{"formula": "SrMgTe2", "sg": "R-3m", "xc": "MACE-MPA-0 (machine-learned potential)", "enthalpy of formation [eV per atom]": -1.27}
{"formula": "PbCd3TeSSe2", "sg": "Cm", "xc": "r2SCAN", "mean atomic volume [Å^3/atom]": 30.6}
{"formula": "MgRh5", "sg": "R32", "xc": "WC", "density of states within about 0.2 eV of the Fermi energy [states/eV per atom]": 1.445}
{"formula": "Pb4SSeTe2", "sg": "R3m", "xc": "HLE17", "calculated energy band gap [eV]": 1.24}
{"formula": "GeSi2", "sg": "I-4m2", "case": "+2.4% axial strain in the [001] direction", "xc": "GFN1-xTB (tight binding)", "E(ε) − E(0) [meV per atom]": 3.347, "applied uniaxial stress (σ > 0 for tension) [GPa]": 1.998}
{"formula": "Nb3Rh", "sg": "Pm-3n", "xc": "vdW-DF-cx", "enthalpy of formation [eV per atom]": -0.27}
{"formula": "Ru2Rh2Co", "sg": "Immm", "xc": "rMS-RPBEl", "remark": "doubtful: it includes the strain energy of another functional's geometry", "enthalpy of formation [eV per atom]": 0.08}
{"formula": "H2AlCl5", "sg": "P1", "xc": "rVV10", "remark": "doubtful", "reciprocal of the direction-averaged inverse hole effective mass [m_e]": 4.757}
{"formula": "AlFeO3", "sg": "Amm2", "xc": "HSE06", "remark": "not the ground state; doubtful", "lowest optical-branch frequency at the BZ center (negative for an imaginary mode) [cm^-1]": 220.2}
{"formula": "TaCu2", "sg": "Fmmm", "xc": "TM", "remark": "doubtful: the cell isn't fully relaxed", "calculated energy band gap [eV]": 0.00}
{"formula": "Sn4SSeTe2", "sg": "R3m", "case": "+3.6% (11-20) biaxial strain", "xc": "PET-OMat-S (machine-learned potential)", "remark": "doubtful: the cells may differ in a second way, such as a distortion that only some of them made, so their differences needn't come from the stated change", "E(ε) − E(0) [meV per atom]": 11.24}
{"formula": "Sc2Pd2LiAu", "sg": "Amm2", "xc": "r2SCAN", "enthalpy of formation [eV per atom]": -0.74}
{"formula": "SnO2", "sg": "P2_1/c", "xc": "vdW-DF3-opt1", "remark": "doubtful: it relaxed to a cell whose proportions differ from the given one's by over 8%", "mean atomic volume [Å^3/atom]": 11.9, "experiment": "SnO2 (P42/mnm): volume 11.92 Å³/atom (diffraction)"}
{"formula": "CuF3", "sg": "P6_322", "case": "-3% (10-10) biaxial strain", "xc": "BLYP+D3(BJ)", "E(ε) − E(0) [meV per atom]": 7.922, "average in-plane normal stress (+ tensile, − compressive) [GPa]": -3.709}
{"formula": "MnP-type WP", "case": "-2% axial strain in the [100] direction", "xc": "HSEsol", "density of states within about 0.2 eV of the Fermi energy [states/eV per atom]": 0.303}
{"formula": "YRhTe", "sg": "F-43m", "xc": "PBEsol", "reciprocal of the direction-averaged inverse hole effective mass [m_e]": 0.151, "Hill shear modulus [GPa]": 50.28, "aggregate Young's modulus Y (VRH) [GPa]": 130.9, "elastic stiffness constant C11 [GPa]": 183.4, "elastic stiffness constant C12 [GPa]": 73.41}
{"formula": "3R-TaS2", "sg": "R3m", "case": "-3% axial strain in the [0001] direction", "xc": "LAK", "density of states within about 0.2 eV of the Fermi energy [states/eV per atom]": 0.728, "mean Fermi velocity ⟨v_F⟩ [10⁵ m/s]": 2.745}
{"formula": "Co2AlGe", "sg": "P4/mmm", "xc": "HSE06", "calculated energy band gap [eV]": 0.00}
{"formula": "TaAuPtNi", "sg": "I-4m2", "xc": "PBEsol", "density of states within about 0.2 eV of the Fermi energy [states/eV per atom]": 0.679, "mean Fermi velocity ⟨v_F⟩ [10⁵ m/s]": 2.794, "Hill shear modulus [GPa]": 85.60, "aggregate Young's modulus Y (VRH) [GPa]": 230.6, "elastic stiffness constant C11 [GPa]": 314.0, "elastic stiffness constant C12 [GPa]": 238.2}
{"formula": "WRu2Ni", "sg": "P4/mmm", "xc": "HSE06", "enthalpy of formation [eV per atom]": -0.03}
{"formula": "IrSnTe", "sg": "P2_1/c", "xc": "SevenNet-0+D3(BJ) (machine-learned potential)", "Hill shear modulus [GPa]": 28.78, "aggregate Young's modulus Y (VRH) [GPa]": 79.50, "polycrystalline Poisson's ratio ν (Hill average)": 0.381, "polycrystalline longitudinal elastic wave velocity v_l [km s⁻¹]": 3.696, "v_t (polycrystal) [km s⁻¹]": 1.618, "Θ_D (elastic) [K]": 193.9}
{"formula": "InAl3P4", "sg": "Pmm2", "case": "fixed InAl3As4 cell", "xc": "HISS", "calculated direct gap E_g,dir [eV]": 2.645}
{"formula": "Al4P2AsSb", "sg": "R3m", "xc": "HSE06", "calculated direct gap E_g,dir [eV]": 1.401}
{"formula": "Pb2SiO4", "sg": "I4/mmm", "xc": "WC", "enthalpy of formation [eV per atom]": -1.69, "experiment": "Pb2SiO4 (α): formation enthalpy -1369 kJ/mol (298 K)"}
{"formula": "GaO", "sg": "P6_3mc", "xc": "PBEsol+D3", "enthalpy of formation [eV per atom]": -1.12}
{"formula": "Cd2SSe", "sg": "P-4m2", "xc": "GW (G₀W₀@HSE06)", "calculated direct gap E_g,dir [eV]": 2.003}
{"formula": "SrAuIn2Ge", "sg": "I4mm", "xc": "HSE06", "calculated energy band gap [eV]": 0.00}
{"formula": "Hf2S", "sg": "P6_3/mmc", "xc": "r2SCAN", "crystal density [g/cm^3]": 11.11, "mean nearest-neighbor separation [Å]": 2.627, "lattice parameter a [Å]": 3.381, "lattice constant c [Å]": 11.74, "average distance from the Hf site to its 3 nearest neighbors [Å]": 2.627, "experiment": "density 11 g/cm³ (x-ray), a = 3.37, c = 11.79 Å (anti-2Ha-NbS2 type)"}
{"formula": "Ta2NbSn3Se6", "sg": "P-62m", "xc": "PBEsol", "enthalpy of formation [eV per atom]": -0.68}
{"formula": "MgSb2C2", "sg": "P-3m1", "xc": "PET-OMat-S (machine-learned potential)", "enthalpy of formation [eV per atom]": 0.62}
{"formula": "Nb2Ag", "sg": "I4/mmm", "xc": "HSE06", "enthalpy of formation [eV per atom]": 0.14}
{"formula": "Ti6Al2N", "sg": "P-3m1", "xc": "WC", "density of states within about 0.2 eV of the Fermi energy [states/eV per atom]": 1.089}